First-principles data

When Ca3Cu2Zn2P4 (P-3m1, No. 164) (uniaxially strained by -1.5% along [0001]) is calculated with hybrid DFT (HSE06), the calculated smallest valence-to-conduction band gap at the same k-point is 1.046 eV.
When TeSe2 (C2, No. 5) (at 4 gigapascals) is calculated with HSE06+D3(BJ), the calculated smallest valence-to-conduction band gap at the same k-point is 0.611 eV.
We ran DFT (PBEsol) on double perovskite Ba2MgWO6 (Fm-3m, No. 225) and found that its calculated smallest valence-to-conduction band gap at the same k-point is 2.970 eV.
When SrY2F8 (C2/m) is calculated with hybrid DFT (HSE06), the calculated smallest valence-to-conduction band gap at the same k-point is 9.466 eV.
Experimentally, HfSe2 (1T, P-3m1) at ambient pressure has a smallest direct gap of 2.02 eV (reflectivity). We ran DFT (LDA) on 1T-HfSe2 (P-3m1, No. 164) (at 1 gigapascals) and found that its calculated smallest valence-to-conduction band gap at the same k-point is 1.243 eV.
We ran GLLB-SC on CsRbLiInH6 (P3m1, No. 156) (ε_biax = +1.6% in the (0001) plane, all other strains zero) and found that its calculated smallest valence-to-conduction band gap at the same k-point is 4.019 eV.
When Sc5InN6 (Pmmm) is calculated with WC, the calculated smallest valence-to-conduction band gap at the same k-point is 0.393 eV.
We ran hybrid DFT (HSE06) on CsRbGe2F6 (Pm) (on the lattice of CsKGe2F6) and found that its calculated smallest valence-to-conduction band gap at the same k-point is 4.912 eV.
We ran TPSS on Ca3Ga3Ge2SbO14 (P321, No. 150) and found that its calculated smallest valence-to-conduction band gap at the same k-point is 3.616 eV.
When RuSe2 (Pnnm) is calculated with HSE03, the calculated smallest valence-to-conduction band gap at the same k-point is 1.954 eV.
When Al2S2Se (Imm2, No. 44) is calculated with PBEsol+D3, the calculated smallest valence-to-conduction band gap at the same k-point is 1.168 eV.
When NaCdP (P63/mmc) is calculated with DFT (PBEsol), the calculated smallest valence-to-conduction band gap at the same k-point is 0.303 eV.
When Mg2Cd2SSe3 (P3m1, No. 156) is calculated with hybrid DFT (HSE06), the calculated smallest valence-to-conduction band gap at the same k-point is 2.251 eV.
When InAl3As2Sb2 (R3m, No. 160) is calculated with hybrid DFT (HSE06), the calculated smallest valence-to-conduction band gap at the same k-point is 1.107 eV.
We ran hybrid DFT (HSE06) on Li2Ba2ZrS5 (C2/m, No. 12) and found that its calculated smallest valence-to-conduction band gap at the same k-point is 2.221 eV.
When YScN2 (R3m) is calculated with hybrid DFT (HSE06), the calculated smallest valence-to-conduction band gap at the same k-point is 1.628 eV.
When In3Al4P4As3 (R3m) (on the lattice of In3Ga4P4As3) is calculated with DFT (r2SCAN), the calculated smallest valence-to-conduction band gap at the same k-point is 1.417 eV.
We ran hybrid DFT (HSE06) on AgCuCdGeS4 (I-4, No. 82) (cell parameters taken from AgCuCdSiS4) and found that its calculated smallest valence-to-conduction band gap at the same k-point is 1.614 eV.
We ran hybrid DFT (HSE06) on CdMg2Zn2Se5 (R3m, No. 160) and found that its calculated smallest valence-to-conduction band gap at the same k-point is 2.252 eV and its hole conductivity effective mass (directional harmonic mean) is 0.467 m_e.
When Sr2SH2 (P-3m1, No. 164) is calculated with hybrid DFT (HSE06), the calculated smallest valence-to-conduction band gap at the same k-point is 4.115 eV.
We ran hybrid DFT (HSE06) on SrMg2S3 (P-3m1, No. 164) and found that its calculated smallest valence-to-conduction band gap at the same k-point is 3.968 eV.
When SbN9 (R-3) (at 2 GPa) is calculated with evGW@r2SCAN, the calculated smallest valence-to-conduction band gap at the same k-point is 4.874 eV.
We ran DFT (r2SCAN) on Hg2Zn3SSe4 (R3m, No. 160) and found that its calculated smallest valence-to-conduction band gap at the same k-point is 0.329 eV.
We ran DSH on MgZnSeTe (R3m, No. 160) ((0001) in-plane biaxial strain of +1.6%) and found that its calculated smallest valence-to-conduction band gap at the same k-point is 2.848 eV.